Simulation summary

- CaZrGa (space group No. 129): vdW-DF3-opt2 average DOS within approximately ±0.2 eV of the Fermi level 0.816 states/eV per atom
- NbOsSb (space group No. 216): GGA-PBEsol ΔEf -0.27 eV/atom
- ZnTl₂Cl₂ (space group No. 139): GGA-PBEsol average volume per atom 34.1 Å³ per atom
- YSc₂In₃S₆ (space group No. 12): GGA-PBEsol bulk modulus B 52 GPa
- MgZnO₂ (space group No. 187), (101̄0)-plane biaxial strain: +1%: PET-OMat-S+D3(BJ) (machine-learned potential) ΔE vs. the undeformed cell 1.146 meV atom⁻¹, half-trace of the in-plane stress tensor (compression negative) 1.606 GPa
- PtSnSeS₂ (space group No. 12), under biaxial strain of -2.25% in the (010) plane, other dimensions fixed: optB88-vdW ΔE vs. the undeformed cell 4.694 meV atom⁻¹, half-trace of the in-plane stress tensor (compression negative) -1.412 GPa
- CaAgMgSi2 (space group I-4m2): HSE (remark: without LO-TO splitting) highest Γ-point phonon frequency 466 cm⁻¹
- HfTiSnS₆ (space group No. 146): rVV10 (remark: doubtful: the gap is so narrow that the bands may be inverted) directionally averaged hole effective mass (harmonic mean) 0.757 m₀
- Mg₂SnPbS₂Se₂ (space group No. 8), +2% uniaxial deformation along [001]: PET-OMAD-S (machine-learned potential) average volume per atom 22.6 Å³ per atom
- InGa₂P₃ (space group No. 9): r²SCAN ΔEf -0.46 eV/atom
- In₂AlGa₃Sb₆ (space group No. 1): r2SCAN+D3(BJ) effective mass of electrons 0.03 m₀
- ThNBr (thorium nitride bromide) (space group No. 129), under biaxial strain of -1.5% in the (001) plane, other dimensions fixed: HSE (remark: doubtful: it relaxed to a cell whose proportions differ from the given one's by over 8%) lowest optical-branch frequency at the BZ center (negative for an imaginary mode) 70.25 cm⁻¹
- Ge7C (space group Amm2), +1.6% biaxial strain in the (001) plane, other dimensions held: HSE theoretical energy gap 0.00 eV
- CdSb₂ (space group No. 33): rev-vdW-DF2 average volume per atom 37.4 Å³ per atom
- RuCoAl (space group No. 63), (001)-plane biaxial strain: -1.6%: r²SCAN theoretical energy gap 0.00 eV
- CuBS₂ (space group No. 122): GW (G₀W₀@r2SCAN) theoretical energy gap 2.43 eV; vs experimental value: band gap = 3.61 eV (powder, UV-Vis diffuse reflectance)